Simulation summary

crystal, space group, functional, result, observed
RbZn₄Bi₃, "R3̄m, No. 166", PBE, density ρ 6.56 g/cm³; signed distance to the hull of all other phases (positive above) 91 meV/atom; atomization energy per atom 1.62 eV atom⁻¹; total DOS at the Fermi energy 0.23 per eV per atom, -
gamma-silver monoiodide, -, r2SCAN+rVV10, density ρ 5.63 g/cm³; signed distance to the hull of all other phases (positive above) 22 meV/atom; atomization energy per atom 2.56 eV atom⁻¹, "density = 5.688 g/cm³ (miersite, sphalerite type, 298 K, X-ray diffraction); AgI (phase not stated): cohesive energy = 108.3 kcal/mol (experimental atomization energy per formula unit)"
Li₂Cu₂IrO₆, "C2/m, No. 12", r2SCAN, heat of formation -1.13 eV atom⁻¹, -
VCr₃, "Fm3̄m, No. 225", r2SCAN, calculated bandgap energy 0.00 eV, -
BaCO₃ (barium carbonate), "P2₁3, No. 198", PBE, cell volume per atom 16.1 Å3/atom, BaCO3 (Pnma): volume = 15.23 Å³/atom (diffraction)
CdVBr₄, "P2/m, No. 10", r2SCAN, heat of formation -1.18 eV atom⁻¹, -
pyrargyrite (silver orthothioantimonite), "R3c, No. 161", HSE06, calculated smallest direct gap 2.32 eV, -
SrCaSi₂N₄, "I4̄, No. 82", r2SCAN, heat of formation -1.37 eV atom⁻¹, -